Calculated properties

| crystal | symmetry | case | functional | remark | result | expt. |
|---|---|---|---|---|---|---|
| TiPt3S8 | P-3m1 | - | r2SCAN+D3(BJ) | - | lattice constant a 3.517 Å; lattice constant c 21.23 Å; density 6.496 g/cm³; mean distance to the nearest neighbour 2.396 Å | - |
| FeAu2Sb | I4/mmm | - | DFT-PBEsol | not the ground state | density of states within about 0.2 eV of the Fermi level 1.107 states/eV per atom; mean Fermi velocity 2.952 10⁵ m/s; spin polarisation near the Fermi level -61.53 %; elastic constant C11 117.2 GPa; elastic constant C12 144.8 GPa; elastic constant C13 106.3 GPa | - |
| Li4IrCu | I422 | - | BEEF-vdW | - | volume 15.7 Å³/atom | - |
| Cu2HgSnS3Te | Cm | - | DFT-PBEsol | - | calculated band gap 0.00 eV | - |
| Y2O2S | P-3m1 | using the Bi2O2S cell parameters | LAK | - | calculated band gap 3.32 eV | unstrained Y2O2S (P-3m1): band gap 4.6 eV |
| Sr4BaS5 | I4/mmm | - | SevenNet-l3i5+D3(BJ) (machine-learned potential) | without LO-TO splitting | highest zone-center phonon frequency 249 cm-1 | - |
| HfVSi2O7 | C2 | at 4.5 GPa | WC | - | net magnetic moment 0.27 μB/atom | - |
| Ga5In3As8 | P3m1 | - | DFT-HSE06 | - | calculated band gap 0.62 eV | - |
| AlBPSb | P3m1 | under biaxial strain of +2% in the (0001) plane | DFT-r2SCAN | - | strain normal to the (0001) plane -0.517 % | - |
| K5AuI4 | I4/mmm | - | TASK | - | mean electron effective mass 0.78 m_e | - |
| Na4HCl2Br | P2/m | - | PET-OMAD-S+D3(BJ) (machine-learned potential) | - | shear modulus (Hill average) 16.41 GPa; Young's modulus (Hill average) 40.84 GPa; Poisson's ratio (Hill average) 0.244; longitudinal speed of sound in a polycrystal 4.451 km/s; transverse speed of sound in a polycrystal 2.589 km/s; elastic Debye temperature 311.6 K | - |
| Ti3Ru2Au | P4/mmm | - | optB88-vdW | doubtful: it includes the strain energy of another functional's geometry | formation energy -0.61 eV/atom | - |